Simulation summary

* Ti4In2C in I41/amd, (001) surface, 12.7 Å film: r2SCAN+rVV10 E_vac − E_F 4.16 eV
* GeSi8C in Cm, neutral Ge-on-Si antisite defect (Ge_Si) (site 3 of 8), 60-atom cell: PBE0-1/3 calculated maximum bandgap in the neighbourhood of the Fermi energy 1.376 eV, calculated E_gap (HOMO-LUMO) 1.376 eV
* InLa3O in R-3m, Si substituting for In (Si_In), 1 in 7: r²SCAN substitutional energy 0.59 eV
* InZnZr2 (1 1 0) surface in Pmmm, 9.9 Å film: r²SCAN mean nearest-neighbour distance 2.963 Å, vertical distance between the film's topmost and bottommost nuclei 7.935 Å, shortest interatomic distance 2.936 Å
* A15 Nb3Ge in Pm-3n, Ni substituting for Ge, 1 in 8: r²SCAN length of lattice vector a 5.138 Å, doped-site bond distance d_avg, averaged over the 12 nearest neighbours 2.870 Å, change in average atomic volume -0.515 %
* La4InTe3 in I4/mmm, neutral Te vacancy (site 1 of 2), 32-atom cell: HSE06 near-Fermi-level density of states (DOS, window half-width ≈ 0.4 eV) 0.414 states/eV per atom
* Fe3Nb3SO11 in P1, far pair: LDA (remark: not the ground state; doubtful: the moment doesn't fit the electron count, so bands are partly filled on this k-mesh) net spin magnetic moment per cell 27.38 μ_B, largest on-site spin moment 3.786 μ_B
* Tl5F3Br2 (0 1 0) surface in C2/m, 4.3 Å film: r²SCAN calculated lowest direct band-gap energy E_dir 4.005 eV
* orthorhombic Cu2GeSe3, Co substituting for Cu (Co_Cu), 10% Co: PBEsol+DMFT largest persistent d-electron local moment in the paramagnet 1.859 μ_B, largest instantaneous d-shell moment m_inst 1.983 μ_B
* TiCaGe2O7 in C2: DD-r2SCANH calculated maximum bandgap in the neighbourhood of the Fermi energy 6.111 eV, calculated E_gap (HOMO-LUMO) 6.111 eV
* lonsdaleite (C): HSE06+BSE n_BSE(589 nm) 2.430; vs expt.: C (diamond, Fd-3m): refractive index = 2.4 (293 K)
* ZrMgO3 (10-11) surface in R-3, 8.8 Å film: r2SCAN+D3(BJ)-ATM conduction band minimum below the vacuum level 2.38 eV
* Sc4AsSe3 in I4/mmm, P substituting for As (P_As), 1 in 4: r²SCAN substitutional energy -0.34 eV
* Zn2MgS2Se (1 0 0) surface in Imm2, 7.8 Å film: r2SCAN+D3(BJ) conduction band minimum below the vacuum level 3.23 eV
* Hg2As3Br in C2/c: HSE12 calculated maximum bandgap in the neighbourhood of the Fermi energy 1.679 eV, calculated E_gap (HOMO-LUMO) 1.679 eV
* LaBaO in P4/nmm, neutral O monovacancy (V_O), 24-atom cell, from the pure elements: SevenNet-0 (machine-learned potential) defect formation energy 6.20 eV
* TiRuCoGe in F-43m, neutral Ru vacancy, 32-atom cell, from the pure elements: PBEsol defect formation energy 0.47 eV
* AlGaNP in P-4m2, O substituting for N (O_N), 1 in 8: LDA (remark: doubtful: it includes the strain energy of another functional's geometry) substitutional energy -1.76 eV
* ZnPt2ScLa (1 0 0) surface in I-4m2, 4.1 Å film: PBEsol near-Fermi-level density of states (DOS, window half-width ≈ 0.2 eV) 0.811 states/eV per atom
* Bi2Au3Na2Rb in R-3m, Cs substituting for Rb (Cs_Rb), 1 in 4: MACE-MPA-0 (machine-learned potential) substitutional energy 0.05 eV
* orthorhombic RuB2, S substituting for B (S_B), 1 in 16: r²SCAN length of lattice vector a 2.928 Å, b-axis lattice constant 4.711 Å, lattice parameter c 4.070 Å, doped-site bond distance d_avg, averaged over the 3 nearest neighbours 2.097 Å, change in average atomic volume 4.191 %
* ordered Sn0.375Ge0.625 in Cm, neutral Ge monovacancy (V_Ge) (site 4 of 5), 32-atom cell, Ge-rich: PET-OMat-S (machine-learned potential) defect formation energy 1.48 eV
* Ti3Nb2HfC6 in C2/m, neutral Ti monovacancy (V_Ti) (site 1 of 2), 36-atom cell, from the pure elements: PET-OMat-S (machine-learned potential) defect formation energy 6.88 eV
* RuLaBa2O6 in P-1: MVS (remark: not the ground state) largest on-site spin moment 2.200 μ_B; vs expt.: ordered moment = 1.96 μB (powder, for Ru, neutron diffraction)